ZnPo (space group F-43m); DFT-HSE06; computed smallest direct band-gap energy Eg,dir 0.54 eV; computed electronic band gap Eg with SOC included 0.00 eV
Pd2Se3 (space group Pmmn, #59); DFT-HSE06; computed smallest direct band-gap energy Eg,dir 1.02 eV
Mg4TeSe2S (space group P-4m2, #115); DFT-HSE06; computed smallest direct band-gap energy Eg,dir 3.00 eV; computed electronic band gap Eg with SOC included 2.74 eV
ZnSr2AsP (space group Cmc21, #36); DFT-HSE06; computed smallest direct band-gap energy Eg,dir 1.25 eV
Ag3BiO3 (space group I41); DFT-HSE06; computed smallest direct band-gap energy Eg,dir 2.66 eV; computed electronic band gap Eg with SOC included 2.54 eV
CaBiTaO5 (space group Pbca); DFT-HSE06; computed smallest direct band-gap energy Eg,dir 4.38 eV; computed electronic band gap Eg with SOC included 4.07 eV; density 7.35 g/cm^3; energy above the convex hull of competing phases 22 meV/atom
In2ZnCu2S5 (space group C2221, #20); DFT-HSE06; computed smallest direct band-gap energy Eg,dir 1.48 eV; computed electronic band gap Eg with SOC included 1.48 eV
Ca2Rb3F7 (space group I4/mmm, #139); DFT-r2SCAN; computed smallest direct band-gap energy Eg,dir 7.02 eV
BaAg2GeS4 (space group I-42m); DFT-HSE06; computed smallest direct band-gap energy Eg,dir 2.17 eV
Ag2MgSiS4 (space group I-42m); DFT-HSE06; computed smallest direct band-gap energy Eg,dir 2.73 eV; computed electronic band gap Eg with SOC included 2.61 eV; density 3.76 g/cm^3; energy above the convex hull of competing phases 14 meV/atom
wulfenite (MoPbO4); DFT-HSE06; computed smallest direct band-gap energy Eg,dir 4.12 eV; density 6.70 g/cm^3; energy above the convex hull of competing phases -75 meV/atom [observed: density 6950 kg/m³ (scheelite, 298 K)]
CaGa(HAsO4)(AsO4)·2H2O (space group P21, #4); DFT-HSE06; computed smallest direct band-gap energy Eg,dir 5.34 eV
Al2Mg3N4 (space group C2/c, #15); DFT-r2SCAN; computed smallest direct band-gap energy Eg,dir 3.47 eV
chalcopyrite SnCdP2; DFT-HSE06; computed smallest direct band-gap energy Eg,dir 1.20 eV [observed: band gap 1.17 eV]
LiScBr4 (space group P2/c); DFT-HSE06; computed smallest direct band-gap energy Eg,dir 4.38 eV
BaSi2O2N2 (space group Pbcn, #60); DFT-HSE06; computed smallest direct band-gap energy Eg,dir 4.44 eV; computed electronic band gap Eg with SOC included 4.44 eV [observed: BaSi2O2N2 (phase not stated): band gap 6.6 eV]
delafossite AgScO2 (space group R-3m); DFT-HSE06; computed smallest direct band-gap energy Eg,dir 4.16 eV; density 5.54 g/cm^3; energy above the convex hull of competing phases -28 meV/atom
Bi2SiSe4 (space group R-3m); DFT-HSE06; computed smallest direct band-gap energy Eg,dir 0.64 eV; computed electronic band gap Eg with SOC included 0.11 eV
Zn2SiO4 (space group I-42d); DFT-HSE06; computed smallest direct band-gap energy Eg,dir 4.80 eV [observed: Zn2SiO4 (willemite, R-3): band gap 5.4 eV]
Zn2TeCl3 (space group P21/c, #14); DFT-HSE06; computed smallest direct band-gap energy Eg,dir 3.50 eV
ScAuO2 (space group P63/mmc, #194); HSEsol; computed smallest direct band-gap energy Eg,dir 2.83 eV; computed electronic band gap Eg with SOC included 2.57 eV; density 8.45 g/cm^3; energy above the convex hull of competing phases 28 meV/atom
Ba2SiSe4 (space group P21/m, #11); DFT-HSE06; computed smallest direct band-gap energy Eg,dir 3.25 eV
PtLaO3 (space group P21/c, #14); DFT-HSE06; computed smallest direct band-gap energy Eg,dir 2.52 eV
SrSn4O9 (space group P321); DFT-HSE06; computed smallest direct band-gap energy Eg,dir 3.54 eV
spinel ZnGa2O4 (space group Fd-3m); DFT-r2SCAN; computed smallest direct band-gap energy Eg,dir 3.41 eV; computed electronic band gap Eg with SOC included 3.23 eV
AlTe (space group P63/mmc, #194); DFT-HSE06; computed smallest direct band-gap energy Eg,dir 2.47 eV
pyrochlore Ti2Y2O7 (space group Fd-3m, #227); HSEsol; computed smallest direct band-gap energy Eg,dir 4.57 eV; density 5.13 g/cm^3; energy above the convex hull of competing phases -17 meV/atom [observed: density 5030 kg/m³, or 5.03 g/cm³]
Ga2SiTe (space group I-42d, #122); DFT-HSE06; computed smallest direct band-gap energy Eg,dir 1.59 eV; density 4.71 g/cm^3; energy above the convex hull of competing phases 28 meV/atom
La4Ti3O12 (space group R-3); DFT-PBEsol; computed smallest direct band-gap energy Eg,dir 2.99 eV [observed: band gap 3.95 eV (powder, diffuse reflectance onset)]
tetragonal NbGdO4; DFT-HSE06; computed smallest direct band-gap energy Eg,dir 5.67 eV [observed: NbGdO4 (C2/c): optical gap 4.93 eV (from a fit that allows for excitons, at an unstated temperature, by diffuse reflectance, on a powder)]
Ag3TeS (space group P21/c, #14); DFT-HSE06; computed smallest direct band-gap energy Eg,dir 1.20 eV
CuLi3O3 (space group P42/mnm, #136); DFT-HSE06; computed smallest direct band-gap energy Eg,dir 3.08 eV